DFT results

orthorhombic Cs$_{2}$MgPb (Cmcm, #63)
functional: r²SCAN
V/N: 49 Å³ per atom

trigonal BaSb$_{2}$O$_{6}$ (P$\bar{3}$1m, #162)
functional: r2SCAN+rVV10
V/N: 16 Å³ per atom
experimental value: volume 15.59 Å³/atom (294 K, diffraction)

rhombohedral ordered InTe$_{0.5}$S$_{0.5}$ (R3m, #160)
functional: r2SCAN+rVV10
V/N: 31 Å³ per atom

rhombohedral MgCN$_{2}$ (R$\bar{3}$m, #166)
functional: r²SCAN
V/N: 11 Å³ per atom

rhombohedral NiSn(OH)$_{6}$ (R3, #146)
functional: r2SCAN+U+rVV10
V/N: 8 Å³ per atom

trigonal GdCu$_{2}$BSe$_{4}$ (P3$_{1}$21, #152)
functional: r2SCAN+rVV10
V/N: 20 Å³ per atom

MoSi2-type OsAl$_{2}$
functional: PBE
V/N: 14 Å³ per atom

tetragonal TiMn$_{2}$Rh$_{4}$Ge (P4/nmm, #129)
functional: r²SCAN
V/N: 14 Å³ per atom